DFT results

## Ga3Al3N5As (Cm)
PET-OMat-S (machine-learned potential) results
B$_0$: 142 GPa

## InScY$_6$N$_8$ (P2/m)
PET-OMat-S (machine-learned potential) results
B$_0$: 157 GPa

## Ti2NF2Cl (Pmmm)
SevenNet-0 (machine-learned potential) results
B$_0$: 124 GPa

## anatase HfO2 (I41/amd)
MACE-MPA-0 (machine-learned potential) results
B$_0$: 165 GPa
measured: HfO2 (PbCl2 type, Pnma): bulk modulus = 340 GPa

## NaBr (Fm$\bar{3}$m), constrained to the AgBr lattice
optB88-vdW results
B$_0$: 31 GPa
measured: unstrained NaBr (rocksalt, Fm-3m): bulk modulus = 19.9 GPa (293 K)

## LuYO$_3$ (P3m1)
PBE results
B$_0$: 146 GPa

## 3R-MoS2 (R3m)
GFN1-xTB (tight binding) results
remark: doubtful: it relaxed to a cell whose proportions differ from the given one's by over 8%
B$_0$: 53 GPa
measured: bulk modulus = 49 GPa (3-layer polytype, powder, 300 K, synchrotron X-ray diffraction)

## FeRuS$_4$ (P2/m)
WC results
B$_0$: 174 GPa

## wurtzite GaAs (P6$_3$mc)
GFN1-xTB (tight binding) results
B$_0$: 53 GPa
measured: GaAs (F-43m): bulk modulus = 75.5 GPa

## Zr2SiN3 (P-3m1)
MACE-MPA-0 (machine-learned potential) results
B$_0$: 243 GPa

## LiOH (P4/nmm)
PBE+D3(BJ) results
B$_0$: 26 GPa
measured: bulk modulus = 11.4 GPa (neutron powder diffraction)

## PtCdH$_6$ (R$\bar{3}$m)
PET-MAD-S 1.6+D3(BJ) (machine-learned potential) results
B$_0$: 22 GPa

## Mg2Zn2Se3Te (P3m1)
PET-MAD-S 1.6 (machine-learned potential) results
B$_0$: 48 GPa

## Lu2GaAlO6 (R3)
MACE-MPA-0 (machine-learned potential) results
B$_0$: 150 GPa

## AlTlAs$_2$ (P4/mmm)
PET-MAD-S 1.6 (machine-learned potential) results
B$_0$: 48 GPa

## TaAlBa$_2$O$_6$ (Fm$\bar{3}$m), Fm-3m starting geometry
RPBE results
B$_0$: 149 GPa

## c-BN
r2SCAN+D4 results
B$_0$: 397 GPa
measured: bulk modulus = 387 GPa (cubic)

## MgGeN2 (R-3m)
PBEsol results
B$_0$: 199 GPa

## LiNi2Sn (Fm-3m)
PBEsol results
B$_0$: 126 GPa

## Ga$_2$InN$_3$ (Imm2)
PBEsol results
B$_0$: 168 GPa

## antiperovskite Co$_3$ZnC
PBEsol results
B$_0$: 248 GPa

## ZnMg$_3$O$_4$ (P4/mmm)
MACE-MPA-0 (machine-learned potential) results
B$_0$: 154 GPa

## CdO (P4$_2$/mnm)
PBE+D4 results
B$_0$: 84 GPa
measured: CdO (Fm-3m): bulk modulus = 140 GPa

## Al3NP2 (P3m1), on the lattice of Ga3NP2
PBEsol results
B$_0$: 97 GPa

## Pb$_4$C$_3$Ge (P$\bar{4}$3m)
MACE-MPA-0 (machine-learned potential) results
B$_0$: 66 GPa

## TiSi (Cmmm)
PET-MAD-S 1.6 (machine-learned potential) results
B$_0$: 133 GPa

## SrIn2 (P6/mmm)
PET-MAD-S 1.6 (machine-learned potential) results
B$_0$: 34 GPa

## Al$_2$CoTi (Fm$\bar{3}$m)
PET-OMat-S (machine-learned potential) results
remark: doubtful: the cell is unstable against strain in DFT
B$_0$: 125 GPa

## AlGaP$_2$ (P3m1), constrained to the GaAlAs$_2$ lattice
PBE results
B$_0$: 42 GPa

## NiPdSi (P3m1)
MACE-MPA-0 (machine-learned potential) results
B$_0$: 141 GPa

## RbMnH3 (Pm-3m)
PBEsol results
B$_0$: 45 GPa

## CsCl-type RhFe
PBEsol results
B$_0$: 224 GPa